Calculations on XA-type Fe₂CoSi with LAK yield a mean atomic volume of 11.5 Å^3/atom. With r2SCANh, we obtain for Na₃Sn₂ClF₆ (space group R3̄c) a mean atomic volume of 16.9 Å^3/atom. Calculations on delafossite PdCrO₂ with DFT (LDA) yield a mean atomic volume of 10.2 Å^3/atom. Calculations on 1T-CrTe₂ with vdW-DF2 yield a mean atomic volume of 29.9 Å^3/atom. With optB86b-vdW, we obtain for alpha-V2O5 (space group Pmmn) a mean atomic volume of 12.7 Å^3/atom. Experimentally, it has a volume of 12.80 Å³/atom (292 K, diffraction). With r2SCAN-L, we obtain for FeB-type TiB a mean atomic volume of 10.6 Å^3/atom. In experiments on it, the volume is 10.67 Å³/atom (diffraction). Calculations on NaCl-type InTe with BLYP yield a mean atomic volume of 34.2 Å^3/atom. As measured, InTe (Fm-3m) has a volume of 29.22 Å³/atom (diffraction). Calculations on LaNi₁₂B₆ (space group Cmc2₁) with vdW-DF2 yield a mean atomic volume of 11.2 Å^3/atom. Experiment gives LaNi12B6 (Cmc21) a volume of 10.37 Å³/atom (diffraction). With BLYP, we obtain for orthorhombic bixbyite Mn₂O₃ a mean atomic volume of 10.9 Å^3/atom. Experiment gives it a volume of 10.43 Å³/atom (diffraction). Calculations on Tl₂BiP₂S₇ (space group C2/c) with r2SCAN+D4 yield a mean atomic volume of 25.9 Å^3/atom. Measurements on it find a volume of 25.30 Å³/atom (175 K, diffraction). Calculations on chalcopyrite CuGaSe₂ with revPBE yield a mean atomic volume of 23.3 Å^3/atom. When CuGaSe2 (I-42d) is measured, the volume is 21.76 Å³/atom (293 K, diffraction). Calculations on chalcopyrite CuFeS₂ with r2SCAN+rVV10 yield a mean atomic volume of 17.8 Å^3/atom. In experiments on it, the volume is 18.22 Å³/atom (diffraction). With DFT (r2SCAN), we obtain for pyrite-type OsS2 (space group Pa-3) a mean atomic volume of 14.9 Å^3/atom. In experiments on it, the volume is 14.79 Å³/atom (diffraction). With r2SCAN-L, we obtain for UB₄ (space group P4/mbm) a mean atomic volume of 9.8 Å^3/atom. Experimentally, UB4 (P4/mbm) has a volume of 9.97 Å³/atom (diffraction). With r2SCAN+D3, we obtain for Cu3CdTi4O12 (space group Im-3) a mean atomic volume of 10.0 Å^3/atom. Measurements on Cu3CdTi4O12 (Im-3) find a volume of 10.09 Å³/atom (diffraction). With AFQMC, we obtain for alpha-SnSe (structure from r2SCAN with the rVV10 vdW correction) (remark: in a supercell of 16 atoms, carried to the infinite crystal by the RPA) a mean atomic volume of 26.9 Å^3/atom. In the lab, SnSe (Fm-3m) shows a volume of 27.27 Å³/atom (diffraction). With LAK, we obtain for Ca2Ge (space group Pnma) a mean atomic volume of 28.1 Å^3/atom. As measured, Ca2Ge (P63mc) has a volume of 31.39 Å³/atom (diffraction). Calculations on ZrCl₃ (space group P6₃/mcm) with MACE-MPA-0 (a learned potential that was trained on PBE), at its own relaxed structure and not DFT's yield a mean atomic volume of 38.9 Å^3/atom. Experiment gives ZrCl3 (C2/m) a volume of 40.84 Å³/atom (diffraction). With DFT (r2SCAN), we obtain for Pd₂Si (space group P6̄2m) a mean atomic volume of 14.2 Å^3/atom. In the lab, Pd2Si (P-62m) shows a volume of 13.94 Å³/atom (diffraction). Calculations on A-type Pr₂O₃ with SCAN yield a mean atomic volume of 15.8 Å^3/atom. In the lab, Pr2O3 (P321) shows a volume of 15.40 Å³/atom (diffraction). Calculations on olivine-type Mg₂GeSe₄ with DFT-PBEsol yield a mean atomic volume of 23.7 Å^3/atom. With BLYP, we obtain for AlBr₃ (space group P2₁/c) (remark: it relaxed far from the starting structure) a mean atomic volume of 152.3 Å^3/atom. Measurements on AlBr3 (P21/c) find a volume of 33.86 Å³/atom (diffraction). With DFT (r2SCAN), we obtain for Be₃Al₂Si₆O₁₈ (space group P6/mcc) a mean atomic volume of 11.7 Å^3/atom. Measurements on it find a volume of 11.63 Å³/atom (diffraction). Calculations on RhPb (space group P6/mmm) with revTPSS yield a mean atomic volume of 20.6 Å^3/atom. Experiment gives it a volume of 20.61 Å³/atom (diffraction).